Calculated properties

With DFT-HSE06, we obtain for Sn₂GeSi₅ (space group Ima2, no. 46) (remark: doubtful) a calculated band gap of 0.59 eV.
Calculations on InGaSTe (space group Ima2, no. 46) with DFT-r2SCAN yield a formation energy of -0.34 eV/atom.
With DFT-HSE06, we obtain for Ba₄N₄ClF (space group C2, no. 5) a calculated band gap of 0.00 eV.
With DFT-HSE06, we obtain for Ca2Sc3GaB4O14 (space group R3) (on the lattice of Ca2Al3GaB4O14) a calculated smallest direct gap of 6.642 eV.
With OFR2, we obtain for WC-type zirconium monotelluride a formation energy of -1.02 eV/atom.
With r2SCAN+rVV10, we obtain for Sr₃Mg₂Ag₂As₄ (space group P-3m1, no. 164) a calculated smallest direct gap of 0.536 eV.
With r2SCAN+D3(BJ)-ATM, we obtain for MgRuGa (space group Amm2, no. 38) a volume of 14.6 Å³/atom.
With PBEsol+SOC, we obtain for Zr3MoCo2Cu2 (space group P4mm) (on the lattice of Ti3MoCo2Cu2) a density of states within about 0.2 eV of the Fermi level of 0.605 states/eV per atom.
Calculations on Ba3Mn2O5 (space group Immm) (on the lattice of Ba3Cu2O5) with DFT-PBEsol yield a density of states within about 0.2 eV of the Fermi level of 0.173 states/eV per atom, a spin polarisation near the Fermi level of -6.30 % and a largest spin moment on one atom of 2.867 μB.
Calculations on tellurium dioxide (space group Fdd2, no. 43) with revM06 yield a calculated band gap of 6.64 eV. Experiment gives TeO2 (amorphous) an optical gap of 3.44 eV.
With HSE06@PBE, we obtain for a sheet of In3GaTe4 (+1.5% uniaxial strain along a shortest lattice vector, other dimensions held) an ionization energy of 5.68 eV.
With DFT-r2SCAN, we obtain for Ba₂LaRuO₆ (space group R-3, no. 148) (+3% strain applied along the [0001] axis) a volume of 15.8 Å³/atom. When unstrained Ba2LaRuO6 (P-1) is measured, the volume is 15.59 Å³/atom (diffraction).
Calculations on AgSbAs (space group P213) (at 1 GPa) with HSE12s yield a calculated band gap of 0.00 eV.
Calculations on TaRhNi₄ (space group F-43m, no. 216) (+2% (111) biaxial strain, out-of-plane dimension fixed) with DFT-r2SCAN yield a mean distance to the nearest neighbour of 2.472 Å, a shortest distance from Ta to its first shell of neighbours of 2.752 Å and a longest distance from Ta to its first shell of neighbours of 2.908 Å.
With rev-vdW-DF2, we obtain for In3AlNSb3 (space group P3m1) (remark: doubtful: it includes the strain energy of another functional's geometry) a formation energy of 0.15 eV/atom.
With DFT-HSE06, we obtain for Ba₂HfSTe₂Se (space group Immm, no. 71) a calculated band gap of 0.87 eV.
With MN15-L, we obtain for HfPtS₃Te (space group P3m1, no. 156) (+4.5% strain applied along the [0001] axis) a mean electron effective mass of 0.68 m_e.
With r2SCAN0, we obtain for Mg3Cd3S4Se2 (space group P3m1) a volume of 24.9 Å³/atom.
With CHGNet 0.3.0 (machine-learned potential), we obtain for Zr₃Mo₂C₂N₃ (space group R3m, no. 160) (at 5 gigapascals) a volume of 11.5 Å³/atom.
With DFT-PBEsol, we obtain for TiCd₃ (space group Pmmn, no. 59) a volume of 19.3 Å³/atom.
Calculations on FePt6Ag (space group I4/mmm) with DFT-PBEsol yield a net magnetic moment of 0.00 μB/atom.
With DFT-r2SCAN, we obtain for Zn2NF (space group I41/amd) a density of 6.145 g/cm³, a lattice constant a of 4.139 Å, a lattice constant c of 10.33 Å and a mean distance from the Zn site to its 5 nearest neighbours of 2.120 Å.
With PET-OMat-S (machine-learned potential), we obtain for Hf₂Co₂Ag (space group P4/mbm, no. 127) a shear modulus (Hill average) of 50.39 GPa, a Young's modulus (Hill average) of 135.3 GPa, an elastic constant C11 of 199.8 GPa, an elastic constant C12 of 118.7 GPa, an elastic constant C13 of 115.2 GPa and an elastic constant C33 of 194.3 GPa.
With DFT-HSE06, we obtain for MgCd₃Se₃Te (space group Amm2, no. 38) a formation energy of -0.86 eV/atom.